Calculated properties

Compound & Symmetry & experiment & Theory & Remark & Result \\
\hline
K3Li & Fm-3m & - & PBEsol & - & bulk modulus B 5 GPa \\
fcc titanium & - & - & PBEsol & - & electronic MFP λ$_{e}$ (T = 300 K) 1.627 nm \\
ordered Hg$_{0.5}$Cd$_{0.5}$Se & R3m & - & PBEsol & - & V/N 28.6 Å^3/atom \\
AsB3N4 & P-43m & - & GFN1-xTB (tight binding) & - & minimum optical phonon frequency ω$_{min}$ at the Γ point (imaginary modes negative) -155.7 cm-1 \\
antiperovskite Sr$_{3}$NSb & - & band gap = 1.15 eV (powder, diffuse reflectance) & HSE03 & - & calculated energy gap 0.74 eV \\
B2 cobalt aluminide & - & - & PBEsol & - & density of states within about 0.2 eV of the Fermi energy 0.402 states/eV per atom; mean Fermi velocity ⟨v$_{F}$⟩ 2.944 10⁵ m/s; Drude ħω_p (rms average over x, y and z) 4.036 eV; direction-averaged ρλ 16.95 10⁻¹⁶ Ω m² \\
NbW$_{3}$ & Pm-3m & - & PET-MAD-S 1.6 (machine-learned potential) & - & minimum optical phonon frequency ω$_{min}$ at the Γ point (imaginary modes negative) 118.4 cm-1 \\
calcite-type cadmium carbonate & - & highest zone-centre phonon = 1393 cm⁻¹ (powder, Raman at ambient conditions) & PET-OMAD-S (machine-learned potential) & without LO-TO splitting & highest-frequency Γ mode without LO–TO splitting 1378 cm-1 \\